Simulation summary

[PBEsol] Zr2Zn2GaAl (space group P-6m2): volume per atom = 16.9 Å^3/atom
[r2SCAN+D3(BJ)] MgY2O4 (space group Cmcm): volume per atom = 13.0 Å^3/atom
[r²SCAN] KAg3TiSe4 (space group P-43m): hole conductivity effective mass (directional harmonic mean) = 0.661 mₑ
[GAM] A-type yttrium oxide: volume per atom = 14.0 Å^3/atom [experimental value: Y2O3 (Ia-3): volume = 15.07 Å³/atom (298 K, diffraction)]